Simulation summary

the Ca-Zr-Co compound CaZrCo10 (P6/mmm) was studied in rev-vdW-DF2, where its density of states within about 0.4 eV of the Fermi level equals 1.458 states/eV per atom, its spin polarisation near the Fermi level equals -62.20 % and its largest spin moment on one atom equals 1.558 μB.
KAg2SbS4 (I-42m) was studied in PBE, where its lowest optical phonon at the zone centre (negative if imaginary) equals 14.55 cm⁻¹.
Within PBE, a sheet of YLuCl6 (yttrium lutetium chloride) (isotropic in-plane strain of +0.75%) is found to have an electron affinity of 3.1 eV.
When VN (Fm-3m) is measured, the volume is 8.82 Å³/atom (293 K, diffraction). rock-salt VN was studied in PBE, where its volume equals 9 Å³/atom.
Within PBEsol, Al3PAs2 (Imm2) is found to have a static permittivity of 11.
Within optB86b-vdW, ordered TiGa0.25Al0.75 (Pmmm) ((010) biaxial strain, ε = +1.5%) (remark: doubtful: it includes the strain energy of another functional's geometry) is found to have an energy relative to the unstrained cell of 8.563 meV/atom.
Within PBE, In3PAsSb (Cm) ((001) biaxial strain, ε = -1.2%) is found to have a volume of 30 Å³/atom.
Experimentally, CsPbBrI2 (P21/m) has a volume of 48.16 Å³/atom (295 K, diffraction). CsPbBrI2 perovskite (P4/mmm) was studied in r2SCAN, where its volume equals 48 Å³/atom.
Within PBE+D3(BJ), HfZrTa2S8 (P2/m) (-1% uniaxial strain along [010]) is found to have a longest distance from S to its first shell of neighbours of 2.551 Å and a mean transverse strain of 0.157 %.
VW2NbS8 (vanadium tungsten niobium sulfide) (Pmm2) ((010) biaxial strain, ε = -1.5%) was studied in PBE+D3(BJ), where its longest distance from V to its first shell of neighbours equals 2.366 Å and its strain normal to the (010) plane equals 0.388 %.
Within WC, CaMgH4 (P21/m) (-2.25% biaxial strain in the (010) plane, other dimensions held) is found to have a calculated smallest direct gap of 2.893 eV.
Within SevenNet-0 (machine-learned potential), Hf3Co3GeSi2 (P-62m) (remark: without LO-TO splitting) is found to have a top optical phonon of 325 cm-1.
Cs3IBr2 (P-6m2) was studied in PBE, where its energy of formation equals -1.8 eV/atom.
Within MACE-MPA-0 (machine-learned potential), Ta2Nb5C7 (C2/m) (remark: without LO-TO splitting) is found to have a top optical phonon of 660 cm-1.
When unstrained Fe3Pt (Cu3Au (L1_2) type, ordered, Pm-3m) is measured, the saturation moment per atom is 2.2 μB (extrapolated to 0 K, magnetization). Within WC, L12 Fe3Pt ((001) biaxial strain, ε = +2.4%) is found to have a net moment of 2.1 μB/atom.
Within HSE06@PBE, a sheet of Sn2PtS2Se4 is found to have a calculated band gap of 1.7 eV.
Within MACE-MPA-0+D3(BJ) (machine-learned potential), Mg4TiSiO8 (F-43m) is found to have a volume of 10 Å³/atom.
LuB6 (Pm-3m) was studied in SevenNet-l3i5 (machine-learned potential), where its elastic constant C11 equals 365.1 GPa, its elastic constant C12 equals 73.23 GPa and its elastic constant C44 equals -5.83 GPa.
ordered MgTe0.5S0.5 (P4/mmm) was studied in PBE0@PBE, where its calculated smallest direct gap equals 2.650 eV.
the Ag-Cu-In compound Ag3Cu3In2 (Pmm2) was studied in PET-OMat-S (machine-learned potential), where its shear modulus (Hill average) equals 32.87 GPa and its Young's modulus (Hill average) equals 87.96 GPa.
CuGaSSe (P3m1) (+1.5% uniaxial strain along [0001]) was studied in r2SCAN, where its density of states within about 0.2 eV of the Fermi level equals 0.171 states/eV per atom, its mean Fermi velocity equals 2.214 10⁵ m/s, its energy relative to the unstrained cell equals 1.646 meV/atom and its uniaxial stress, positive in tension equals 1.811 GPa.
Within PBE0, InGaAlN3 (P3m1) is found to have a calculated band gap of 2.7 eV.
TiGeSiO6 (P2) (-1% uniaxial strain along [010]) was studied in PBEsol (remark: doubtful), where its hole mass (harmonic mean over directions) equals 2.669 m_e.
CsCu2I3 (cesium copper iodide) (Cmcm) was studied in WC, where its calculated band gap equals 2.0 eV.
Within PBEsol, YScGa4N6 (yttrium scandium gallium nitride) (Cm) (remark: doubtful) is found to have a hole mass (harmonic mean over directions) of 1.459 m_e.
Within rev-vdW-DF2, tetragonal BiOBr (P4/nmm) (+0.75% uniaxial strain along [100]) is found to have an energy relative to the unstrained cell of 0.306 meV/atom and a uniaxial stress, positive in tension of 0.615 GPa.
ordered Zr0.5Ti0.5N (R-3m) was studied in PBEsol (remark: doubtful: it includes the strain energy of another functional's geometry), where its energy relative to the C2/m structure equals -3.16 meV/atom.
ZrMoN2 (C2/m) (-1.6% biaxial strain in the (001) plane) was studied in PBEsol, where its energy relative to the unstrained cell equals 7.766 meV/atom and its mean in-plane stress, positive in tension equals -7.502 GPa.
Within PBE, the Mn-Fe compound MnFe2 (P-3m1) ((0001) biaxial strain, ε = +1.5%) is found to have a density of states within about 0.2 eV of the Fermi level of 1.223 states/eV per atom, a mean Fermi velocity of 2.762 10⁵ m/s, a spin polarisation near the Fermi level of 52.08 %, a largest spin moment on one atom of 2.132 μB and a mean in-plane stress, positive in tension of 6.397 GPa.
SnSi5 (tin silicide) (I-4m2) was studied in PBEsol, where its lowest optical phonon at the zone centre (negative if imaginary) equals 80.26 cm⁻¹.
Within PBEsol, TeSnO4 (Cmmm) is found to have a mean electron mass of 0.43 m_e.
Within LAK, pyrochlore Y2Ge2O7 (Fd-3m) (+2.4% uniaxial strain along [111]) is found to have a calculated band gap of 4.3 eV.